First-principles data

Task: estimate the r²SCAN result for trigonal U$_{2}$AsN$_{2}$ [P-3m1].
Answer: second-order elastic constant C$_{13}$ 76.95 GPa, second-order elastic constant C$_{33}$ 250.1 GPa, second-order elastic constant C$_{44}$ 90.35 GPa, maximum spin magnetic moment on a single atom 1.306 μ_B, Hill-averaged Poisson ratio 0.249 and polycrystalline longitudinal elastic wave velocity v$_{l}$ 4.661 km/s
Experiment gives it an ordered moment of 1.6 μB (for U, 4 K, neutron diffraction).

Task: estimate the r2SCAN+D3(BJ) result for rhombohedral CSe$_{2}$ [R-3c] (1 GPa).
Answer: effective mass of electrons 1.39 m₀